Computed values

* alpha-cristobalite silicon dioxide in P43212, No. 96, ε_[110] = +1%, uniaxial: PBE cell volume per atom 15.4 Å3/atom; vs expt.: unstrained SiO2 (P41212): volume 14.27 Å³/atom (diffraction)
* HgGeSe2 in Pmn21, +2.4% biaxial strain in the (001) plane: PBEsol cell volume per atom 24.4 Å3/atom
* intermetallic W4Ti3 in I4mm, No. 107: MACE-MPA-0 (machine-learned potential) cell volume per atom 16.3 Å3/atom
* Ti2Hf2CN3 in R3m, No. 160: PBEsol cell volume per atom 10.6 Å3/atom
* HfPbSi3O9 in P-6c2, No. 188: r2SCAN cell volume per atom 13.7 Å3/atom
* cadmium zinc sulfide CdZn3S4 in P3m1, No. 156, -1.5% isotropic strain within the (0001) plane: Stillinger-Weber (force field) cell volume per atom 20.6 Å3/atom
* platinum zinc germanide Pt3Zn3Ge2 in Pm, No. 6, -1.6% isotropic strain within the (001) plane: PBEsol cell volume per atom 15.5 Å3/atom
* hcp magnesium metal, ε_[11-20] = +1.5%, uniaxial: MACE-MPA-0 (machine-learned potential) cell volume per atom 22.9 Å3/atom; vs expt.: unstrained Mg (P63/mmc): volume 23.79 Å³/atom (diffraction)
* Mg3Se2Te in P63mc, No. 186: PBEsol cell volume per atom 28.4 Å3/atom
* RuZrPbSrO6 in I-4, No. 82: MACE-MPA-0 (machine-learned potential) cell volume per atom 13.6 Å3/atom
* Ta2AsP in Imm2, No. 44, +0.8% isotropic strain within the (100) plane: MACE-MPA-0 (machine-learned potential) cell volume per atom 16.7 Å3/atom
* Ge in P63/mmc: PBE cell volume per atom 19.4 Å3/atom; vs expt.: Ge (Fd-3m): volume 22.64 Å³/atom (298 K, diffraction)